Q: What does DFT-PBEsol give for AgZnVS3O (P1)?
A: The mean electron mass is 0.73 m_e.

Task: estimate the DFT-PBEsol result for Zr4C2SbTe (P-6m2) (remark: doubtful: the average over energy may be far from the value at the Fermi level itself, and can even change the other way).
Answer: density of states within about 0.2 eV of the Fermi level 0.384 states/eV per atom

Task: estimate the PET-OMAD-S (machine-learned potential) result for Na2BaSrP2 (P-4m2).
Answer: elastic constant C44 5.88 GPa, Poisson's ratio (Hill average) 0.359, longitudinal speed of sound in a polycrystal 3.789 km/s, transverse speed of sound in a polycrystal 1.779 km/s and elastic Debye temperature 191.6 K

Q: What does DFT-PBEsol give for LaSCl (lanthanum sulfide chloride) (Pnma)?
A: The lowest optical phonon at the zone centre (negative if imaginary) is 50.34 cm⁻¹, the mean lattice thermal conductivity at 300 K is 1.832 W/(m K) and the mean lattice thermal conductivity at 300 K with a single isotope of each element is 1.837 W/(m K).

Task: estimate the LC-ωPBE result for BaAu2SnTe4 (I222).
Answer: calculated smallest direct gap 5.194 eV

Task: estimate the PET-MAD-S 1.6 (machine-learned potential) result for ScInGaN3 (P3m1).
Answer: energy of formation -0.8 eV/atom

Q: What does PET-OMat-S (machine-learned potential) give for CsInW2O8 (P-3m1)?
A: The lowest optical phonon at the zone centre (negative if imaginary) is 37.33 cm⁻¹.

Task: estimate the DFT-HSE06 result for AuAlTe2 (I-42d).
Answer: calculated band gap 1.2 eV

Task: estimate the TPSSh result for Ga4In2PSb5 (P3m1).
Answer: calculated smallest direct gap 0.242 eV

Q: What does DFT-PBEsol give for LaAg3Si2 (Cmmm)?
A: The phonon-limited resistivity at 300 K is 25 μΩ cm.

Q: What does DFT-PBEsol give for CaLaCdCu (F-43m) (remark: without LO-TO splitting)?
A: The top optical phonon is 170 cm-1.

Q: What does DFT-HSE06 give for Pt2Cu3 (R-3m) (-2.4% (0001) biaxial strain)?
A: The density of states within about 0.2 eV of the Fermi level is 0.263 states/eV per atom, the energy relative to the unstrained cell is 22.91 meV/atom and the mean in-plane stress, positive in tension is -12.19 GPa.

Q: What does TM give for CaAgSCl (R-3m)?
A: The mean electron mass is 0.46 m_e.

Task: estimate the DFT-r2SCAN result for NaGaGe (P63/mmc).
Answer: mean electron mass 0.40 m_e

Task: estimate the DFT-r2SCAN result for B7N4P3 (I-4m2) (at 3 GPa) (remark: without LO-TO splitting).
Answer: top optical phonon 1086 cm-1

Q: What does DFT-HSE06 give for AgCuGa2Te3S (Cm) (+1.5% (001) biaxial strain)?
A: The calculated band gap is 0.5 eV.

Q: What does DFT-PBEsol give for CsSnF2Br (Cm) (+1.5% uniaxial strain along [010]) (remark: without LO-TO splitting)?
A: The top optical phonon is 392 cm-1.

Q: What does DFT-r2SCAN give for BaPtBiO6 (P312)?
A: The lattice constant a is 5.445 Å, the lattice constant c is 5.763 Å, the density is 7.152 g/cm³ and the mean distance to the nearest neighbour is 2.069 Å.

Task: estimate the r2SCAN-L result for Zr8Pt2AgAu (I4/mmm).
Answer: calculated band gap 0.0 eV

Task: estimate the DFT-PBEsol result for Hf4AlPC2 (P-6m2).
Answer: lowest optical phonon at the zone centre (negative if imaginary) 69.91 cm⁻¹

Q: What does HSE03 give for InAl4AsSb4 (R3m) ([11-20] axis strained uniaxially by -0.75%)?
A: The calculated smallest direct gap is 0.351 eV.

Q: What does DFT-r2SCAN give for Ti3VW2Rh3Ga3 (Imm2) (remark: not the ground state)?
A: The mean distance from W to its 8 nearest neighbours is 2.672 Å.

Task: estimate the MACE-MPA-0 (machine-learned potential) result for RbKMgO2 (I4mm) (remark: without LO-TO splitting).
Answer: top optical phonon 741 cm-1

Q: What does r2SCAN+SOC give for Lu4PAsBi2 (P2/m)?
A: The density of states within about 0.2 eV of the Fermi level is 0.175 states/eV per atom.

Task: estimate the PET-MAD-S 1.6 (machine-learned potential) result for AlB2-type zirconium diboride.
Answer: volume 10 Å³/atom
Experiment gives ZrB2 (P6/mmm) a volume of 10.18 Å³/atom (diffraction).

Task: estimate the DFT-r2SCAN result for Sr3HfTi2Pt6 (Cmmm).
Answer: density 11.63 g/cm³, mean distance to the nearest neighbour 2.830 Å, lattice constant a 4.673 Å, lattice constant b 14.02 Å, lattice constant c 7.447 Å and mean distance from Hf to its 8 nearest neighbours 2.765 Å

Q: What does PET-OMat-S (machine-learned potential) give for Rb2NaLiS2 (P-4m2)?
A: The elastic constant C44 is 10.46 GPa, the Poisson's ratio (Hill average) is 0.280, the longitudinal speed of sound in a polycrystal is 3.741 km/s, the transverse speed of sound in a polycrystal is 2.069 km/s and the elastic Debye temperature is 230.0 K.

Task: estimate the DFT-PBEsol result for Ti4PSb3 (Cmmm).
Answer: volume 19 Å³/atom

Task: estimate the DFT-r2SCAN result for K2CdGeTe4 (I-4).
Answer: mean electron mass 2.14 m_e

Task: estimate the DFT (LDA) result for LaPd2Sn2 (C2/m).
Answer: calculated band gap 0.0 eV

Q: What does DFT-HSE06 give for Ag5Sn (C2) (-3% biaxial strain in the (100) plane, other dimensions held)?
A: The calculated band gap is 0.0 eV.

Task: estimate the MACE-MPA-0 (machine-learned potential) result for Zr2Nb2CB3 (Cmmm) (remark: without LO-TO splitting).
Answer: top optical phonon 633 cm-1